RbBrF6 (R-3), in the CsBrF6 lattice / PBE0@PBE / calculated bandgap energy: 6.09 eV
2H-SnS2 (P-3m1), (0001) plane strained biaxially by -2.4%, remaining dimensions unchanged / HSE06@PBE / calculated bandgap energy: 2.12 eV; vs expt.: unstrained SnS2 (2H polytype, hexagonal layered, P-3m1): band gap 2.25 eV (single crystal, 300 K, FTIR optical absorption)
In3AlSb4 (Pmm2), (100)-plane biaxial strain: -1.5% / PBE0 / calculated bandgap energy: 1.50 eV
Si3GeSn2 (Imm2) / SCAN / calculated bandgap energy: 0.36 eV
ZnSnSe2 (Pm) / HSE06@PBE / calculated bandgap energy: 0.59 eV
Na6S5O (P31m), (0001) plane strained biaxially by +3.6%, remaining dimensions unchanged / DFT (PBEsol) / calculated bandgap energy: 0.90 eV
LaAgPbSb (P4/nmm) / DFT-LDA / calculated bandgap energy: 0.00 eV
NaAuO (P4/mmm) / WC / calculated bandgap energy: 0.00 eV
Ti2AlN (P63/mmc), (10-10)-plane biaxial strain: +1% / DFT (PBEsol) / calculated bandgap energy: 0.00 eV; vs expt.: unstrained Ti2AlN (MAX phase, P63/mmc): band gap 0 eV (a metal, no gap)
spinel MgAl2S4 / HSE06@PBE / calculated bandgap energy: 3.48 eV; vs expt.: MgAl2S4 (Pnma): band gap 4.33 eV (single crystal, 13 K, optical absorption)
CaAl2ZrO6 (P4/mmm) / HSE06@PBE / calculated bandgap energy: 3.66 eV
HfCd2 (P63/mmc) / DFT (PBEsol) / calculated bandgap energy: 0.00 eV
SbNbS4 (P-6m2) / optB88-vdW / calculated bandgap energy: 0.00 eV
Pb4HgSe5 (I4/mmm) / HSE03 / calculated bandgap energy: 0.00 eV
GeSi9 (Cm), at 6 GPa / DFT-LDA / calculated bandgap energy: 0.35 eV
TaWC2 (R-3m) / WC / calculated bandgap energy: 0.00 eV
Si2CGe (P3m1), +3% biaxial strain in the (0001) plane, other dimensions held / RPBE / calculated bandgap energy: 0.00 eV
HfSnO4 (Cmmm) / HSE06@PBE / calculated bandgap energy: 4.18 eV
InGaSe2 (P-6m2) / DFT-LDA / calculated bandgap energy: 0.35 eV
KTlO2 (Fd-3m) / DFT (PBEsol) / calculated bandgap energy: 0.00 eV
zincblende SiC, -2.4% [001] uniaxial strain / GLLB-SC / calculated bandgap energy: 2.08 eV; vs expt.: unstrained SiC (3C, F-43m): band gap 2.36 eV (300 K)
Ge5C7 (P3m1), 2 GPa / r2SCAN+rVV10 / calculated bandgap energy: 0.00 eV
SrCaTi2O6 (Imm2), in the SrCaZr2O6 lattice / DFT-LDA / calculated bandgap energy: 2.49 eV
Ag2In2Bi (Cm) / DFT (r2SCAN) / calculated bandgap energy: 0.00 eV